Computed values

- C₂MoTi in P6₃/mmc: r2SCAN mass per unit volume 6.63 g/cc, energy of cohesion 6.77 eV per atom, total DOS at the Fermi energy 0.07 per eV per atom
- ZrTa2Si6 in C222: r2SCAN ΔH_f -0.48 eV per atom
- NiCr2O4 in I41/amd: r2SCAN+U mean atomic volume 10.3 Å3/atom; vs experiment: volume 10.22 Å³/atom (200 K, diffraction)
- Co₂Na₂Se₅Sn in C2: BEEF-vdW ΔH_f -0.48 eV per atom